| formula | symmetry | system | functional | remark | result | experimental value |
|---|---|---|---|---|---|---|
| rhombohedral Al5As4P (11-20) surface | R3m, no. 160 | film thickness 6.0 Å | PBE | - | specific surface energy 0.78 J m-2 | - |
| monoclinic Ge2NiPt (010) surface | P21/c, no. 14 | film thickness 14.8 Å | PET-OMat-S (machine-learned potential) | - | specific surface energy 0.97 J m-2 | - |
| ScTiCN | R3m | (11-20) surface, 7.8 Å film | PBE | - | specific surface energy 2.81 J m-2 | - |
| cubic Al4As3Sb | P-43m, no. 215 | - | PBEsol | - | directionally averaged hole effective mass (harmonic mean) 0.196 m₀; Voigt–Reuss–Hill shear modulus 36.03 GPa; E_Hill 91.56 GPa; largest normal-mode wavenumber at the simulation cell's Brillouin-zone center 382.0 cm^-1; energy relative to the composition-weighted average of AlSb and AlAs in their F-43m forms 27.39 meV per atom | - |
| monoclinic S3SeSn2 | Cm, no. 8 | two-dimensional (2D) nanosheet, 2 layers thick | r2SCAN+rVV10 | doubtful | IP 6.77 eV | - |
| tetragonal AlCo2Pt (100) surface | I4/mmm, no. 139 | film thickness 9.1 Å | PBEsol | - | workfunction 4.78 eV | - |
| SnGeSeTe | R3m | - | PBEsol | - | K0 45 GPa | - |
| trigonal C3N3Nb2Zr4 | P-3m1, no. 164 | P-on-C substitution (next to 6 Zr), dopant: P, 11.1% | PBEsol | - | cell parameter a 3.240 Å; cell length c 15.83 Å; average distance from the dopant site to its 6 nearest neighbors 2.464 Å; change in average atomic volume 2.307 % | - |
| Ag3Mg | - | (111)-cut slab, approximately 7 Å thick | PBEsol | - | cell parameter a 5.770 Å; mean nearest-neighbor separation 2.874 Å; z_max − z_min of the atomic positions 4.944 Å | - |
| orthorhombic Pb3Se2Sn2Te3 (010) surface | Imm2, no. 44 | film thickness 6.3 Å | PBEsol | - | electron affinity χ 3.33 eV | - |
| berlinite aluminum phosphate | - | - | PBE | - | cell volume per atom 13.8 A^3/atom | volume = 12.88 Å³/atom (298 K, diffraction) |
| rhombohedral GeMg2O6Sn | R3, no. 146 | neutral Ge vacancy, relative to the pure elements, supercell of 40 atoms | revTPSS | doubtful: it includes the strain energy of another functional's geometry | ΔEf 11.31 eV | - |
| rhombohedral InSe (indium monoselenide) | R3m, no. 160 | two-dimensional (2D) nanosheet, 2 layers thick | LDA | - | IP 5.70 eV | - |
| PbO | - | sheet | r2SCAN | - | IP 4.75 eV | - |
| rhombohedral AlCTiW | R3m, no. 160 | neutral Ti vacancy, supercell of 28 atoms | PBE | - | DOS within ~0.4 eV of EF 0.466 states/eV per atom | - |
| YB12 | Fm-3m | (001) surface, 7.5 Å film | LDA | - | DOS within ~0.2 eV of EF 0.323 states/eV per atom | - |
| rhombohedral BiLi2NbO6 (11-20) surface | R-3, no. 148 | film thickness 5.2 Å | PBEsol | - | electron affinity χ 5.61 eV | - |
| monoclinic NbS3SeSn | Cm, no. 8 | - | r2SCAN+D3(BJ) | - | mean interlayer distance 5.861 Å | - |
| rhombohedral Fe4S5Te3 | R3, no. 146 | - | PET-OMat-S (machine-learned potential) | - | cell volume per atom 15.8 A^3/atom | - |
| Sn2GeSe6 | P-31m | sheet, 2 layers | PBE | - | IP 5.80 eV | - |
| rhombohedral KYF4 (potassium yttrium tetrafluoride) | R-3m, no. 166 | - | r2SCAN+SOC | - | conduction-band effective mass 0.57 m₀ | - |
| trigonal BiI6Sb | P312, no. 149 | two-dimensional (2D) nanosheet, 1 ML | PBE+D3(BJ) | - | formation energy per atom -0.66 eV/atom | - |
| HfZrC2 | R-3m | - | PBEsol | - | cell parameter a 3.280 Å; cell length c 16.06 Å | - |
| rock-salt lutetium bismuthide (001) surface | - | film thickness 6.1 Å | WC | doubtful | DOS within ~0.2 eV of EF 0.126 states/eV per atom | - |
| rhombohedral CSi4 (11-20) surface | R3m, no. 160 | film thickness 5.2 Å | LDA | - | DOS within ~0.2 eV of EF 0.167 states/eV per atom | - |
| orthorhombic Ga4In2P3Sb3 | Pmm2, no. 25 | Sn-on-In substitution, 1 of 4 replaced | PBEsol | - | substitutional energy 0.65 eV | - |
| monoclinic IrPt3Si4 | Pm, no. 6 | neutral Si vacancy (site 4 of 4), supercell of 32 atoms | r2SCAN | - | avg. 1NN radial relaxation around the defect (+ outward, − inward) -0.013 Å; max. displacement of host atoms 0.172 Å | - |
| tetragonal O4Pb3Sn | I4mm, no. 107 | two-dimensional (2D) nanosheet, 2 layers thick | HSE03 | doubtful | IP 5.15 eV | - |
| orthorhombic HfO8Ti2Zr | Cmm2, no. 35 | P-on-O substitution (site 2 of 4), dopant: P, 12.5% | PBEsol | - | M_tot per cell 1 μ_B; maximum local spin moment 0.343 μ_B | - |
| MgZnO2 | P-4m2 | neutral Zn vacancy, 32-atom cell | PBE+D2 | - | M_tot per cell 2 μ_B; maximum local spin moment 0.289 μ_B | - |
| orthorhombic Se2Sn3Te | Immm, no. 71 | neutral Se on the Te site, supercell of 30 atoms | HSE03 | - | theoretical E_LUMO − E_HOMO 0.130 eV | - |
| trigonal BInNP (11-20) surface | P3m1, no. 156 | film thickness 5.1 Å | r2SCAN | - | specific surface energy 0.85 J m-2 | - |